1. monoclinic ScMoO4 [#12]: an optimally tuned hybrid with spin-orbit coupling theoretical E_gap 1.9 eV
2. monoclinic NiFeS4 [#14]: r²SCAN theoretical E_gap 0.7 eV
3. MgCd2O3 [P-3m1]: HSEsol theoretical E_gap 2.1 eV
4. Be2SnSiP4 [I-4]: DD-RSH-CAM with spin-orbit coupling theoretical E_gap 1.7 eV
5. Sr3MnTiO7 [I4mm]: r2SCAN+U theoretical E_gap 0.9 eV
6. GaMoO4 [I41md]: r2SCAN+U theoretical E_gap 2.2 eV
7. trigonal Ti3CN2 [#164]: r²SCAN theoretical E_gap 0.0 eV
8. orthorhombic V20PdSi4C7 [#35]: r²SCAN theoretical E_gap 0.0 eV
9. K2ZnSnTe4 [I-42m]: HSE theoretical E_gap 1.3 eV
10. trigonal Pt2InSe3 [#164]: HSE theoretical E_gap 0.0 eV
11. rhombohedral DySbTe3 [#160]: HSE (remark: 4f levels left out) theoretical E_gap 1.0 eV
12. triclinic Ag4Cu8PtP3S16 [#1]: HSE theoretical E_gap 0.4 eV
13. SrIBr [Pnma]: r2SCAN+rVV10 theoretical E_gap 4.6 eV; vs measured: optical gap 5.7 eV (78 K)
14. monoclinic Pb7Ga16CrTe16Se16 [#5]: HSEsol theoretical E_gap 2.0 eV
15. Sr8Mn15AgSb16 [Cm]: HSE theoretical E_gap 0.0 eV
16. monoclinic Cu3O2F2 [#14]: r²SCAN theoretical E_gap 1.1 eV